Computed values

Task: estimate the r2SCAN+U result for double perovskite Sr2CrTaO6.
Answer: magnetization 0.00 T

Q: What does DFT-r2SCAN give for NaBr2 (R-3m)?
A: The mass density is 3.22 g/cm^3, the E_hull (compound itself excluded from the hull) is 28 meV atom⁻¹ and the E_coh per atom is 2.42 eV per atom.

Task: estimate the r2SCAN+rVV10 result for KNaV2O6 (C2/c).
Answer: heat of formation -2.56 eV per atom

Task: estimate the r2SCAN+U fit to orders, Monte Carlo result for Fe2VO5 (P4_122) (transition: Néel).
Answer: Néel temperature from energy mapping 269 K

Q: What does PBEsol, quasi-harmonic to first order give for Pt3Ag3In8Al4 (P4/mmm)?
A: The direction-averaged linear CTE at 300 K from PBEsol is 15.0 10⁻⁶/K, the average linear thermal expansion coefficient from 300 to 1000 K calculated with PBEsol is 15.5 10⁻⁶/K, the GGA-PBEsol mean Grüneisen coefficient at 300 K is 1.91 and the αV BT (300 K, PBEsol) is 3.67 MPa/K.

Task: estimate the r2SCAN+rVV10 result for NaCuS (Cmcm).
Answer: volume 18.9 A^3/atom

Task: estimate the r2SCAN+rVV10 result for FeSeI (I2_12_12_1).
Answer: heat of formation -0.25 eV per atom

Task: estimate the DFT-r2SCAN result for Zr4FeNi (I422).
Answer: mass density 7.09 g/cm^3, E_hull (compound itself excluded from the hull) 72 meV atom⁻¹, E_coh per atom 5.48 eV per atom and D(EF) 1.06 per eV per atom

Task: estimate the DFT-PBE result for B7PO12 (P1).
Answer: magnetic moment per atom 0.00 Bohr magnetons per atom

Task: estimate the DFT-r2SCAN result for LiCaAs (Pnma).
Answer: heat of formation -1.23 eV per atom

Task: estimate the DFT-r2SCAN result for dilithium molybdate (P-1).
Answer: heat of formation -2.30 eV per atom
When Li2MoO4 (R-3) is measured, the formation enthalpy is -1520 kJ/mol (298.15 K, National Bureau of Standards evaluation of thermochemical measurements).

Q: What does DFT-r2SCAN give for Pb3(AsO4)2 (C2)?
A: The heat of formation is -1.45 eV per atom.
Measurements on Pb3(AsO4)2 (P21/c) find a formation enthalpy of -1780.2 kJ/mol, or -1.4193 eV/atom (298 K).

Task: estimate the r2SCAN+U result for Li2FeGeO4 (Pmn2_1).
Answer: mass density 3.93 g/cm^3 and E_hull (compound itself excluded from the hull) -21 meV atom⁻¹

Q: What does DFT-r2SCAN give for Co2RhPt2 (I4mm)?
A: The heat of formation is -0.10 eV per atom.

Task: estimate the DFT-r2SCAN result for Sc6ZrAs3 (P6_3mc).
Answer: magnetic moment per atom 0.00 Bohr magnetons per atom

Task: estimate the r2SCAN+U result for LiCr15O16 (Pmmm).
Answer: volume 11.6 A^3/atom